{"formula": "orthorhombic ZnTa2Ge", "sg": "Pmmm", "xc": "SCAN", "remark": "doubtful: it includes the strain energy of another functional's geometry", "energy of formation [eV per atom]": -0.02}
{"formula": "rhombohedral MoTa3Se6", "sg": "R3", "xc": "r²SCAN", "remark": "doubtful: it includes the strain energy of another functional's geometry", "energy of formation [eV per atom]": -0.58}
{"formula": "orthorhombic ZnYLiP2", "sg": "Pmmm", "xc": "PBEsol", "energy of formation [eV per atom]": -0.77}
{"formula": "cubic TiS", "sg": "F-43m", "xc": "MACE-MPA-0 (machine-learned potential)", "energy of formation [eV per atom]": -0.95, "measured": "TiS (P63/mmc): formation enthalpy = -65 kcal/mol (298 K)"}
{"formula": "orthorhombic Hg2PbSeTe2", "sg": "Imm2", "xc": "PBEsol", "energy of formation [eV per atom]": -0.14}
{"formula": "trigonal CoGe2", "sg": "P-3m1", "xc": "PBE", "energy of formation [eV per atom]": 0.04}
{"formula": "monoclinic TiFeVO5", "sg": "Cm", "xc": "r²SCAN", "remark": "doubtful: it includes the strain energy of another functional's geometry", "energy of formation [eV per atom]": -2.55}
{"formula": "hexagonal Na6SbBi", "sg": "P-6m2", "xc": "LDA", "energy of formation [eV per atom]": -0.46}
{"formula": "tetragonal AlLaCaO4", "sg": "I4mm", "xc": "PBEsol", "energy of formation [eV per atom]": -3.32}
{"formula": "orthorhombic MnInO3", "sg": "Pnma", "xc": "PBEsol", "energy of formation [eV per atom]": -1.61}
{"formula": "tetragonal WSnS5", "sg": "I4mm", "xc": "PBE", "energy of formation [eV per atom]": -0.07}
{"formula": "monoclinic Nb3AsP2", "sg": "Cm", "case": "50% unlike-species pairs, Cm ordering", "xc": "PBEsol", "energy of formation [eV per atom]": -0.99}
{"formula": "hexagonal NbC2", "sg": "P6/mmm", "xc": "PBEsol", "energy of formation [eV per atom]": 1.12}
{"formula": "tetragonal Ga2Nb3", "sg": "P4/mbm", "xc": "PBEsol", "energy of formation [eV per atom]": -0.40}
{"formula": "rhombohedral NiPt2IrSi2", "sg": "R-3m", "xc": "PBE", "remark": "doubtful: it includes the strain energy of another functional's geometry", "energy of formation [eV per atom]": -0.11}
{"formula": "rhombohedral Bi2SnMg", "sg": "R3m", "xc": "PET-MAD-S 1.6 (machine-learned potential)", "energy of formation [eV per atom]": -0.03}
{"formula": "trigonal SnInAu2Co", "sg": "P3m1", "xc": "PET-OMat-S (machine-learned potential)", "energy of formation [eV per atom]": 0.11}
{"formula": "hexagonal Laves phase Co3Mn2Ge", "xc": "PBE", "energy of formation [eV per atom]": -0.02}
{"formula": "cubic AlRu2Mo", "sg": "Fm-3m", "xc": "optB88-vdW", "energy of formation [eV per atom]": -0.29}
{"formula": "monoclinic CoCu2Sr2O5", "sg": "C2", "xc": "PBE+U", "energy of formation [eV per atom]": -1.83}
{"formula": "NbSnS3Se", "sg": "P3m1", "xc": "optB88-vdW", "remark": "doubtful: it includes the strain energy of another functional's geometry", "energy of formation [eV per atom]": -0.58}
{"formula": "LaBiSc2O6", "sg": "P-3m1", "xc": "vdW-DF2", "remark": "doubtful: it includes the strain energy of another functional's geometry", "energy of formation [eV per atom]": -3.22}
{"formula": "rhombohedral Ta2CSi", "sg": "R-3m", "xc": "r²SCAN", "energy of formation [eV per atom]": -0.38}
{"formula": "tetragonal Hf2SnBaO6", "sg": "P4/mmm", "xc": "PW91", "energy of formation [eV per atom]": -3.00}
{"formula": "monoclinic CdEu2MgP3", "sg": "C2/m", "xc": "PBE+U", "energy of formation [eV per atom]": -0.86}
{"formula": "hexagonal SiC", "sg": "P-6m2", "xc": "PBEsol", "energy of formation [eV per atom]": 0.96, "measured": "SiC (phase not stated): formation enthalpy = -65.3 kJ/mol (298 K, marked uncertain)"}
{"formula": "orthorhombic HfSiO4", "sg": "Cmmm", "xc": "SCAN", "energy of formation [eV per atom]": -3.25, "measured": "HfSiO4 (I41/amd): formation enthalpy = -2050 kJ/mol, or -3.542 eV/atom (powder, 298 K, drop solution calorimetry)"}
{"formula": "tetragonal PbLi4Se2I2", "sg": "P4/mmm", "xc": "WC", "remark": "doubtful: it includes the strain energy of another functional's geometry", "energy of formation [eV per atom]": -1.02}
{"formula": "orthorhombic ordered Zr0.25Ti0.75O2", "sg": "Pmmm", "xc": "revPBE", "remark": "doubtful: it includes the strain energy of another functional's geometry", "energy of formation [eV per atom]": -2.89}
{"formula": "LiNbO3-type ZnTiO3", "sg": "R3c", "xc": "PBE", "remark": "doubtful: it includes the strain energy of another functional's geometry", "energy of formation [eV per atom]": -2.33, "measured": "ZnTiO3 (R-3): formation enthalpy = -309.1 kcal/mol (298 K)"}
{"formula": "cubic ordered KBr0.75Cl0.25", "sg": "Im-3m", "xc": "PBEsol", "energy of formation [eV per atom]": -1.83}
{"formula": "monoclinic Sn4Ni3", "sg": "C2/m", "xc": "PET-OMat-S (machine-learned potential)", "energy of formation [eV per atom]": -0.23, "measured": "formation enthalpy = -168 kJ/mol (solution calorimetry in liquid tin)"}